Simulation summary

formula; space group; case; measured; method; remark; result
zinc-blende GaAs; F-43m; Mo substituting for Ga, 1 in 16; undoped GaAs (zincblende, F-43m): band gap 1.42 eV (300 K, spectroscopic ellipsometry); HSE06; -; "calculated widest gap in the density of states around E_F 0.847 eV; calculated energy gap between occupied and unoccupied states 0.000 eV; total spin moment m_s of the cell 1 Bohr magnetons; largest local spin magnetic moment μ_spin 0.913 Bohr magnetons"
LiAlSi2O6; C222, no. 21; neutral native aluminum interstitial, 40 atoms/cell; -; DD-r2SCANH; doubtful; calculated widest gap in the density of states around E_F 3.775 eV
RbAgC2; P4/mmm, no. 123; strontium substituting for rubidium, site fraction 1/8; -; HSE06; -; "calculated widest gap in the density of states around E_F 3.353 eV; calculated energy gap between occupied and unoccupied states 0.000 eV"
MgCu2F8; I422; Zn substituting for Cu, 1 in 8; -; HSE06; -; "calculated widest gap in the density of states around E_F 2.163 eV; calculated energy gap between occupied and unoccupied states 2.163 eV; total spin moment m_s of the cell 1 Bohr magnetons; largest local spin magnetic moment μ_spin 0.301 Bohr magnetons"
BaNiO3; P63mc; Pd substituting for Ni, 1 in 6; -; PBEsol+SOC; -; "calculated widest gap in the density of states around E_F 1.046 eV; calculated energy gap between occupied and unoccupied states 1.046 eV"
InGa4AlP6; Pmm2, no. 25; tin substituting for gallium (site 2 of 4), site fraction 1/8; -; BLYP+D3; -; "calculated widest gap in the density of states around E_F 1.246 eV; calculated energy gap between occupied and unoccupied states 0.000 eV"
YRhZn4; F-43m, no. 216; scandium substituting for yttrium, site fraction 1/4; -; r2SCAN+D3(BJ)-ATM; -; "calculated widest gap in the density of states around E_F 0.253 eV; calculated energy gap between occupied and unoccupied states 0.253 eV"
In4Ga3BP8; P2; Pb substituting for Ga (site 2 of 3), 1 in 6; -; HSE06; -; "calculated widest gap in the density of states around E_F 0.955 eV; calculated energy gap between occupied and unoccupied states 0.000 eV"
LiVN2; I-42d, no. 122; -; -; HISS; -; "calculated widest gap in the density of states around E_F 2.742 eV; calculated energy gap between occupied and unoccupied states 2.742 eV"
Cu2GaAlO4; Pmma; -; CuAl0.5Ga0.5O2 (alloy, R-3m): band gap 2.84 eV (optical absorption); evGW0@r2SCAN; -; "calculated widest gap in the density of states around E_F 2.969 eV; calculated energy gap between occupied and unoccupied states 2.969 eV"
cubic Y2O3; Ia-3, no. 206; lead substituting for yttrium (site 1 of 2), site fraction 1/16; undoped Y2O3 (Ia-3): band gap 5.6 eV (approximate); HSE06; -; "calculated widest gap in the density of states around E_F 2.913 eV; calculated energy gap between occupied and unoccupied states 0.989 eV; total spin moment m_s of the cell 1 Bohr magnetons; largest local spin magnetic moment μ_spin 0.222 Bohr magnetons"
Fr5CuO2Po; P4/mmm, no. 123; chlorine substituting for polonium, site fraction 1/4; -; PBEsol0; -; "calculated widest gap in the density of states around E_F 1.015 eV; total spin moment m_s of the cell 1 Bohr magnetons; largest local spin magnetic moment μ_spin 0.048 Bohr magnetons"
MgMo3S4; P-1, no. 2; selenium substituting for sulfur (site 3 of 4), site fraction 1/16; -; r2SCAN; -; "calculated widest gap in the density of states around E_F 1.332 eV; calculated energy gap between occupied and unoccupied states 1.332 eV"
In4Al2PAs5; P3m1, no. 156; -; -; HSE06; -; "calculated widest gap in the density of states around E_F 1.127 eV; calculated energy gap between occupied and unoccupied states 1.127 eV"
Mg2Pb5S5Se2; Cm, no. 8; -; -; DD-RSH-CAM+SOC; -; "calculated widest gap in the density of states around E_F 0.240 eV; calculated energy gap between occupied and unoccupied states 0.240 eV"
CrPO5; -; S substituting for P in a sheet, 1 in 4; -; HSE12s; doubtful: differences from other cells or methods may come from unequal k-meshes, smearings or other settings; "calculated widest gap in the density of states around E_F 2.955 eV; calculated energy gap between occupied and unoccupied states 0.000 eV; largest local spin magnetic moment μ_spin 1.438 Bohr magnetons"
Ga3AlP4; I212121; -; -; HSE06; -; "calculated widest gap in the density of states around E_F 2.284 eV; calculated energy gap between occupied and unoccupied states 2.284 eV"
AgFeS2O8; C2/m, no. 12; -; -; r2SCAN+rVV10; not the ground state; "calculated widest gap in the density of states around E_F 0.778 eV; calculated energy gap between occupied and unoccupied states 0.778 eV"
LaO2; Immm, no. 71; zirconium substituting for lanthanum, site fraction 1/10; -; LDA; doubtful; calculated widest gap in the density of states around E_F 0.796 eV
zinc-blende CdTe; F-43m; -; band gap 1.45 eV (bulk); EV93; -; "calculated widest gap in the density of states around E_F 1.257 eV; calculated energy gap between occupied and unoccupied states 1.257 eV"
Zn2In2O5; R3m; Se substituting for O (site 5 of 5), 1 in 20; Zn2In2O5 (phase not stated): band gap 2.9 eV (3.6e+20 carriers per cm³); HSE06; -; "calculated widest gap in the density of states around E_F 1.613 eV; calculated energy gap between occupied and unoccupied states 1.613 eV"
NaAgCl6; P-1, no. 2; neutral native sodium interstitial, 32 atoms/cell; -; DD-RSH-CAM; doubtful; calculated widest gap in the density of states around E_F 1.238 eV
Bi2Se2Te; -; sheet; -; BLYP; -; "calculated widest gap in the density of states around E_F 1.006 eV; calculated energy gap between occupied and unoccupied states 1.006 eV"
chalcopyrite CuGaS2; I-42d; Sn substituting for Ga, 1 in 8; undoped CuGaS2 (I-42d): band gap 2.53 eV; HSE06; doubtful; "calculated widest gap in the density of states around E_F 0.707 eV; total spin moment m_s of the cell 0.500 Bohr magnetons; largest local spin magnetic moment μ_spin 0.106 Bohr magnetons"